Calculated properties

HSE06 hybrid DFT gives BaCd(CO3)2 (R-3) a calculated smallest valence-to-conduction band separation at the same k-point of 5.70 eV.

r²SCAN+U predicts that Sr2VMoO6 (I4/m) has a maximum magnetic moment on an individual atom of 1.35 Bohr magnetons and a saturation magnetisation μ_0M_s of 0.00 T.

HSE06 hybrid DFT gives Os1 Te1 Zr1 (F-43m) a calculated smallest valence-to-conduction band separation at the same k-point of 0.98 eV.

r²SCAN+rVV10 gives K1 Mn1 O4 (I41/a) a shear modulus G of 9 GPa and a modulus of elasticity of 24 GPa.

HSE06 hybrid DFT gives Ba2 O6 Pb1 Te1 (R-3) a net magnetic moment μ of 0.00 μB per atom.

r²SCAN+rVV10 gives Co3 Fe2 H5 O10 (P1) a ρ of 4.61 g cm⁻³, an energy relative to competing phases of 51 meV atom⁻¹ and an atomization energy per atom of 4.56 eV/atom.

HSE06 hybrid DFT predicts that RbGeI3 (Pm-3m) has a calculated bandgap of 0.77 eV.

HSE06 hybrid DFT gives Cu3 K1 S2 (P-3m1) a calculated smallest valence-to-conduction band separation at the same k-point of 2.63 eV. When Cu3 K1 S2 (C2/m) is measured, the band gap is 1.46 eV (powder, UV-vis absorption).

DD-r²SCANH with spin-orbit coupling predicts that As2 K2 Se6 Zr1 (P-3) has a calculated bandgap of 2.41 eV.

r²SCAN+rVV10 gives Bi1 Br6 Cs1 Tl2 (P21/c) a volume per atom of 37.7 Å³/atom.

RPBE against the same mixture predicts that NaLiB2O4 (P21/c) (compare: mixture) has an energy above the competing-phase mixture (RPBE) of -6 meV atom⁻¹.

r2SCAN meta-GGA gives PrOs2Si2 (I4/mmm) a volume per atom of 17.6 Å³/atom. Measurements on it find a volume of 17.20 Å³/atom (diffraction).

optB88-vdW gives I6 Li2 Tc1 (C2/m) a maximum magnetic moment on an individual atom of 2.11 Bohr magnetons, a saturation magnetisation μ_0M_s of 0.00 T and a lowest energy among non-FM spin configurations, referenced to FM of -23 meV per magnetic atom.

HSE06 hybrid DFT predicts that Lu1 O4 Rb2 Y1 (Pmma) has a calculated bandgap of 5.27 eV.

r2SCAN meta-GGA predicts that K1 O3 Ru1 (R-3) has a ρ of 4.29 g cm⁻³, an energy relative to competing phases of -11 meV atom⁻¹ and an atomization energy per atom of 4.53 eV/atom.

r2SCAN meta-GGA predicts that Al1 F6 O1 Sb1 (C2/m) has a heat of formation of -2.87 eV/atom.

GGA-PBEsol predicts that Ba1 O3 Re1 (Pm-3m) has a frequency of the most intense infrared-active mode of 582 1/cm, an IR intensity of the strongest mode of 5137 km/mol per formula unit, a ΣI_IR/V (all modes) of 109.77 km/mol per Å³, a fraction of the total IR intensity in the strongest line of 73 % and a maximum phonon frequency ω_max at the Gamma point (no NAC) of 582 1/cm.

r2SCAN meta-GGA gives TiTaN2 (P63/mmc) a ρ of 10.59 g cm⁻³, an energy relative to competing phases of 70 meV atom⁻¹, an atomization energy per atom of 7.14 eV/atom and a D(E_F) of 0.47 per eV per atom.

r²SCAN+rVV10 predicts that IrSbTe (Pca21) has a ρ of 11.06 g cm⁻³, an energy relative to competing phases of -94 meV atom⁻¹ and an atomization energy per atom of 4.79 eV/atom. Measurements on IrSbTe (pyrite type, P213) find a density of 11.2 g/cm³ (298 K, ordered, X-ray density).

r2SCAN meta-GGA gives Sn4As3 (R-3m) a volume per atom of 25.4 Å³/atom. Measurements on it find a volume of 24.76 Å³/atom (diffraction).

GGA-PBEsol gives Ca1 Ge2 Ni2 (I4/mmm) a ρ of 6.26 g cm⁻³ and a D(E_F) of 0.60 per eV per atom.

r²SCAN+rVV10 gives CsLa2CuSe6 (C2/c) a volume per atom of 29.5 Å³/atom.

r²SCAN+D4 predicts that CH3PCl3 (P1) has a volume per atom of 18.8 Å³/atom.

a test of r²SCAN+U's magnetic order (no splitting calculated) gives Ni1 O6 Pr2 Zr1 (P21/c) a HSE06 mean altermagnetic band splitting of 0.000 eV.